First-principles data

Q: What does PET-OMAD-S (machine-learned potential) give for SrCu in Pm-3m, no. 221?
A: The cell volume per atom is 25.3 Å³ per atom.

Q: What does r²SCAN give for HgZnSSe in P2/m, no. 10 (keeping the CdZnSSe lattice)?
A: The electronic DOS in a window of about ±0.2 eV centered on the Fermi energy is 0.270 states/eV per atom.

Task: estimate the PBEsol result for Ba4AsTe2I in I4/mmm.
Answer: Debye temperature from elastic constants 173.3 K

Task: estimate the AM05+SOC result for CuSiO3 in Pmma (-0.8% biaxial strain in the (001) plane) (remark: not the ground state).
Answer: magnetic moment per atom 0.20 Bohr magnetons per atom

Task: estimate the PBEsol result for NaDySSe in R3m, no. 160.
Answer: magnetic moment per atom 1.25 Bohr magnetons per atom

Q: What does vdW-DF give for BaNi4O7 in P63/m (remark: doubtful: it includes the strain energy of another functional's geometry)?
A: The ΔE_f is -1.33 eV/atom.

Q: What does PBEsol+D3 give for rhombohedral S in R-3 (+0.75% biaxial strain in the (0001) plane)?
A: The conduction-band effective mass is 1.29 mₑ.

Q: What does r²SCAN give for TaRuCoGa in P-42m (remark: doubtful: it includes the strain energy of another functional's geometry)?
A: The E − E(F-43m ordering) is -22.77 meV per atom.

Task: estimate the r²SCAN result for Ti2WPt3 in P3m1, no. 156 (under 9 GPa).
Answer: magnetic moment per atom 0.26 Bohr magnetons per atom

Task: estimate the MS0 result for ScRhGeAl4 in P4/mmm.
Answer: ΔE_f -0.61 eV/atom

Task: estimate the PET-OMat-S (machine-learned potential) result for BaSrRu2O6 in Imm2, no. 44.
Answer: cell volume per atom 12.9 Å³ per atom

Task: estimate the rVV10 result for C4Cl4S3 in P-1, no. 2 (under 1.5 GPa).
Answer: cell volume per atom 18.7 Å³ per atom
Experiment gives C4Cl4S3 (P-1) at ambient pressure a volume of 21.18 Å³/atom (180 K, diffraction).